Simulation summary

crystal  symmetry  case  functional  result  measured
LiRuIn₂  Fm3̄m, No. 225  -  DFT-PBEsol  volume 16.6 Å³ per atom  volume = 16.69 Å³/atom (diffraction)
L10 AuCu  P4/mmm  -  DFT-PBEsol  density 15.23 g/cm³; mean distance to the nearest neighbour 2.667 Å; lattice constant a 2.853 Å; lattice constant c 3.488 Å; mean distance from the Au site to its 12 nearest neighbours 2.729 Å  a = 2.8, c = 3.67 Å (X-ray diffraction); AuCu (tetra-auricupride, P4/mmm): density = 15.03 g/cm³
zinc-blende CdTe  F-43m  -  DFT-PBEsol  elastic constant C44 19.71 GPa; Poisson's ratio (Hill average) 0.347; longitudinal speed of sound in a polycrystal 3.213 km/s; transverse speed of sound in a polycrystal 1.554 km/s; elastic Debye temperature 160.2 K  C44 = 20.18 GPa (zinc blende, 298 K), Poisson's ratio = 0.4, longitudinal speed of sound = 3.08 km/s, transverse speed of sound = 1.7 km/s (zincblende, 300 K), Debye temperature = 163 K (sphalerite, 0 K)
ordered Ga₀.₅Al₀.₅N  P4/mmm, No. 123  +2.4% equibiaxial strain in (001), other strain components zero  HSE06@PBE  computed smallest direct gap 2.783 eV  -